Calculated properties

Formula & Symmetry & System & Theory & Remark & Result & observed \\
\hline
ScZnZr2 & I-4m2, #119 & - & r2SCAN & - & V/N 20.6 Å3/atom & - \\
ordered Sn0.2Si0.4Ge0.4 & Cm, #8 & at 1.5 gigapascals & HSE06 & - & computed bandgap energy 0.77 eV & - \\
kesterite copper zinc germanium sulfide & - & - & rev-vdW-DF2 & - & computed bandgap energy 0.42 eV & band gap = 2.25 eV (single crystal, spectroscopic ellipsometry at room temperature) \\
Ag3MoRu3Ta & P-6m2, #187 & - & PET-OMAD-S (machine-learned potential) & - & frequency of the lowest Γ-point optical mode (negative values denote imaginary frequencies) 35.83 1/cm & - \\
Cu4IrPd3 & P4/mmm, #123 & - & HSE06 & - & computed bandgap energy 0.00 eV & - \\
Mg2Y & I4/mmm, #139 & - & MACE-MPA-0 (machine-learned potential) & - & modulus of rigidity (Hill average) 17.31 GPa; Hill Young's modulus EH 44.58 GPa; C11 50.14 GPa; C12 20.14 GPa; C13 32.49 GPa; C33 47.51 GPa & - \\
B2 rhodium aluminide & Pm-3m, #221 & - & PET-OMat-S (machine-learned potential) & - & E_form -1.09 eV/atom & formation enthalpy = -212.7 kJ/mol (powder, direct synthesis calorimetry) \\
dimolybdenum nitride & P-31m, #162 & keeping the V2N lattice & BLYP & - & computed bandgap energy 0.00 eV & unstrained Mo2N (phase not stated): band gap = 0 eV (a metal, no gap) \\
SeTe2 & P63mc, #186 & - & HSE06+D3(BJ) & - & V/N 27.9 Å3/atom & - \\
Y2GeO5 & Cmc21 & +2% biaxial strain in the (001) plane & PBEsol & - & E(ε) − E(0) 7.461 meV/atom; mean in-plane stress (negative in compression) 4.352 GPa & - \\
C2SSeZr4 & P-6m2, #187 & - & HSE06 & - & computed bandgap energy 0.00 eV & - \\
N4Sc2Ti3 & P-3m1, #164 & keeping the Sc2Hf3N4 lattice & HSEsol+SOC & - & computed bandgap energy 0.00 eV & - \\
Al5As3InP3 & P3m1, #156 & -1% equibiaxial strain in (0001) & r2SCAN & - & V/N 22.2 Å3/atom & - \\
In3Sb2 & P-3m1, #164 & - & HSE03 & without LO-TO splitting & highest optical phonon frequency at Γ 131 1/cm & - \\
AlCo2Fe & Fm-3m, #225 & - & HSE06 & - & frequency of the lowest Γ-point optical mode (negative values denote imaginary frequencies) 238.7 1/cm & - \\
AlB4W & P6/mmm, #191 & - & rVV10 & - & density of states within about 0.2 eV of the Fermi energy 0.350 states/eV per atom & - \\